Simulation summary

compound  symmetry  system  measured  functional  remark  result
RbMoCl6  R-3m  -  -  optPBE-vdW  -  electronic DOS in a window of about ±0.4 eV centered on the Fermi energy 0.510 states/eV per atom; degree of spin polarisation around EF 81.06 %; highest spin magnetic moment among all atomic sites 0.845 μ_B
Ag3O  P-31m  -  -  HSE06 hybrid DFT  -  electronic DOS in a window of about ±0.4 eV centered on the Fermi energy 0.074 states/eV per atom
Sc3TiN4  Cmmm  O substituting for N (next to 5 Sc and 1 Ti), 1 in 16  -  r2SCAN meta-GGA  -  electronic DOS in a window of about ±0.4 eV centered on the Fermi energy 0.216 states/eV per atom
Ca3LaTi4O12  Pm  F substituting for O (site 4 of 8), 1 in 24  -  r2SCAN+D3(BJ)-ATM  -  electronic DOS in a window of about ±0.4 eV centered on the Fermi energy 0.279 states/eV per atom
Ti5Ru6Sb  Immm  V(Ti)^0 center (site 3 of 3), 24-atom cell  -  r2SCAN+SOC  doubtful: the average over energy may be far from the value at the Fermi level itself, and can even change the other way  electronic DOS in a window of about ±0.4 eV centered on the Fermi energy 0.419 states/eV per atom
CsCl-type VRu  -  Lu(V) center, 25% Lu  -  DFT-LDA  -  electronic DOS in a window of about ±0.4 eV centered on the Fermi energy 1.253 states/eV per atom
AuAg2  Fddd  Pd(Au) center, 1 in 8  -  HSE06 hybrid DFT  -  electronic DOS in a window of about ±0.4 eV centered on the Fermi energy 0.253 states/eV per atom
Ir12Te31Se  R3  -  -  r2SCAN meta-GGA  -  electronic DOS in a window of about ±0.4 eV centered on the Fermi energy 0.314 states/eV per atom
Au3In  Pm-3m  N(i)^0 center, 32-atom cell  -  HSE06 hybrid DFT  -  electronic DOS in a window of about ±0.4 eV centered on the Fermi energy 0.284 states/eV per atom
CrNi2  I4/mmm  neutral Ni vacancy, 27-atom cell  -  r2SCAN meta-GGA  -  electronic DOS in a window of about ±0.4 eV centered on the Fermi energy 1.103 states/eV per atom
Ni3Sn  P63/mmc  Rh substituting for Ni, 1 in 18  -  r2SCAN meta-GGA  -  electronic DOS in a window of about ±0.4 eV centered on the Fermi energy 0.851 states/eV per atom
BaAg2CuF8  I-4  Cu(i)^0 center, 24-atom cell  -  HSE06 hybrid DFT  -  electronic DOS in a window of about ±0.4 eV centered on the Fermi energy 0.006 states/eV per atom; total magnetic moment per cell 1 μ_B; highest spin magnetic moment among all atomic sites 0.831 μ_B
FeGe2  I4/mcm  Bi(Ge) center, 1 in 16  -  r2SCAN meta-GGA  -  electronic DOS in a window of about ±0.4 eV centered on the Fermi energy 0.417 states/eV per atom; degree of spin polarisation around EF -5.37 %; total magnetic moment per cell 14.7 μ_B; highest spin magnetic moment among all atomic sites 2.156 μ_B
Ta10W  C2/m  -  -  DFT (PBEsol)  -  electronic DOS in a window of about ±0.4 eV centered on the Fermi energy 1.215 states/eV per atom
Nb3W3Mo  Cm  Bi(W) center (site 1 of 3), 1 in 12  -  BEEF-vdW  -  electronic DOS in a window of about ±0.4 eV centered on the Fermi energy 0.696 states/eV per atom
La2Rh3PdSn2  P3m1  Al(Sn) center (next to 3 Pd and 3 Rh), 1 in 8  -  r2SCAN meta-GGA  -  electronic DOS in a window of about ±0.4 eV centered on the Fermi energy 0.558 states/eV per atom
HfIrGe  Pnma  V(Hf)^0 center, 24-atom cell  -  DFT (PBEsol)  -  electronic DOS in a window of about ±0.4 eV centered on the Fermi energy 0.466 states/eV per atom
Rh9Co2Zn  P4/mmm  -  -  DFT (PBEsol)  -  electronic DOS in a window of about ±0.4 eV centered on the Fermi energy 1.285 states/eV per atom; degree of spin polarisation around EF -3.28 %; highest spin magnetic moment among all atomic sites 1.835 μ_B
Zn4CuAg3  R-3m  -  -  DFT-LDA  -  electronic DOS in a window of about ±0.4 eV centered on the Fermi energy 0.258 states/eV per atom; ΔE_mix vs. Fd-3m ZnAg and Fd-3m ZnCu 20.59 meV/atom
MnFe4Pt4Ni  P4mm  Au(Pt) center (site 3 of 4), 25% Au  -  DFT (PBEsol)  not the ground state  electronic DOS in a window of about ±0.4 eV centered on the Fermi energy 0.851 states/eV per atom; degree of spin polarisation around EF -38.24 %; total magnetic moment per cell 16.47 μ_B; highest spin magnetic moment among all atomic sites 3.398 μ_B
Ti2Rh6B  Fm-3m  V(Ti)^0 center, 36-atom cell  -  r2SCAN meta-GGA  -  electronic DOS in a window of about ±0.4 eV centered on the Fermi energy 0.611 states/eV per atom
MgV2O4  I41/amd  -  ordered moment 0.7 μB (for V, neutron diffraction)  DFT (PBEsol)  not the ground state  electronic DOS in a window of about ±0.4 eV centered on the Fermi energy 0.646 states/eV per atom; degree of spin polarisation around EF 72.78 %; highest spin magnetic moment among all atomic sites 1.497 μ_B
Fe  Fm-3m  -  -  HSE12s  doubtful  electronic DOS in a window of about ±0.4 eV centered on the Fermi energy 0.496 states/eV per atom
Y3Zr3TaN8  R-3m  neutral Y interstitial, 60-atom cell  -  r2SCAN meta-GGA  doubtful  electronic DOS in a window of about ±0.4 eV centered on the Fermi energy 0.155 states/eV per atom
Mg12InSn3  P4/mmm  V(Mg)^0 center (site 5 of 5), 32-atom cell  -  HSE06 hybrid DFT  doubtful  electronic DOS in a window of about ±0.4 eV centered on the Fermi energy 0.309 states/eV per atom
SnGe5  C2221  -  -  r2SCAN+SOC  -  electronic DOS in a window of about ±0.4 eV centered on the Fermi energy 0.032 states/eV per atom
LaRh2GaGe  I4mm  Si(Ga) center, 1 in 5  -  BLYP  -  electronic DOS in a window of about ±0.4 eV centered on the Fermi energy 0.534 states/eV per atom
Au  Im-3m  Sc substituting for Au, 1 in 32  -  HISS  -  electronic DOS in a window of about ±0.4 eV centered on the Fermi energy 0.217 states/eV per atom
BaMg2Ag2Ga2  R-3m  Zn(Ga) center, 1 in 8  -  HSE06 hybrid DFT  -  electronic DOS in a window of about ±0.4 eV centered on the Fermi energy 0.435 states/eV per atom
Ti2Rh  I4/mmm  -  -  HISS  -  electronic DOS in a window of about ±0.4 eV centered on the Fermi energy 0.327 states/eV per atom
TiNi6Ge  P4/mmm  Ge(Ti)^0 center, 32-atom cell  -  DFT (PBEsol)  -  electronic DOS in a window of about ±0.4 eV centered on the Fermi energy 0.654 states/eV per atom
Ta2Nb4C3N3  P-3m1  -  -  r2SCAN+SOC  -  electronic DOS in a window of about ±0.4 eV centered on the Fermi energy 0.302 states/eV per atom